{"formula": "Li-Sc-Tl compound LiScTl", "sg": "#187", "xc": "DFT (r2SCAN)", "volume [Å³ per atom]": 20.9}
{"formula": "BeHF", "sg": "#5", "xc": "hybrid DFT (HSE06)", "calculated least direct gap [eV]": 7.53}
{"formula": "manganese chromium fluoride MnCrF6", "sg": "#2", "xc": "r²SCAN+U+rVV10", "calculated least direct gap [eV]": 1.31}
{"formula": "calcium thorium bromide Ca2ThBr6", "sg": "#156", "xc": "hybrid DFT (HSE06)", "calculated least direct gap [eV]": 1.30}
{"formula": "lanthanum palladium germanide LaPdGe", "sg": "#109", "xc": "DFT (r2SCAN)", "density [g/cm³]": 7.60, "energy above competing phases [meV/atom]": 7, "cohesive energy [eV/atom]": 4.98, "states at Fermi level [per eV per atom]": 0.55}
{"formula": "scandium zirconium chloride ScZr2Cl3", "sg": "#12", "xc": "r²SCAN+D4", "volume [Å³ per atom]": 22.9}
{"formula": "manganese chromium iodide MnCrI4", "sg": "#13", "xc": "r²SCAN+U", "largest atomic moment [μB]": 4.62, "magnetisation [T]": 0.00, "lead of parallel spins over the best other order [meV per magnetic atom]": -1}
{"formula": "GeP2", "sg": "#36", "xc": "DFT (r2SCAN)", "magnetic moment [μB per atom]": 0.00}
{"formula": "Cd3PCl3", "sg": "#164", "xc": "HSEsol", "magnetic moment [μB per atom]": 0.00}
{"formula": "thorium chromium silicide ThCrSi", "sg": "#129", "xc": "DFT-PBE", "formation energy [eV per atom]": -0.41}
{"formula": "Cs2Cr2Cl3F3", "sg": "#9", "xc": "r²SCAN+U+rVV10", "magnetic moment [μB per atom]": 0.00}
{"formula": "tetragonal perovskite BaTiO3", "observed": "volume = 12.86 Å³/atom (diffraction)", "xc": "DFT-PBE", "volume [Å³ per atom]": 13.3}
{"formula": "Li11Mn2Br2Cl13", "sg": "#71", "xc": "r²SCAN+U+rVV10", "formation energy [eV per atom]": -1.90}
{"formula": "potassium rhodium fluoride K2RhF6", "sg": "#164", "xc": "r²SCAN linear response, mean field", "mean-field Néel temperature by linear response [K]": 10}
{"formula": "LuHfBO5", "sg": "#15", "xc": "DFT (r2SCAN)", "volume [Å³ per atom]": 11.1}
{"formula": "BaCdOSe", "sg": "P63mc", "xc": "r²SCAN+rVV10", "formation energy [eV per atom]": -1.90}